DFT results

| crystal | symmetry | theory | remark | result | measured |
|---|---|---|---|---|---|
| Sr2Sc2Si2O | I4/mmm, no. 139 | SevenNet-l3i5 (machine-learned potential) | without LO-TO splitting | highest-frequency Γ mode without LO–TO splitting 306 1/cm | - |
| NiPtH6 | R-3, no. 148 | LAK | - | electronic density of states near the Fermi level (within about 0.2 eV) 0.152 states/eV per atom | - |
| LiO | C2/m | DFT-LDA | - | volume per atom 9 Å3/atom | LiO (P63/mmc): volume = 8.47 Å³/atom (diffraction) |
| TaN | Pm-3m | r2SCAN+SOC | - | volume per atom 13 Å3/atom | TaN (P6/mmm): volume = 11.28 Å³/atom (diffraction) |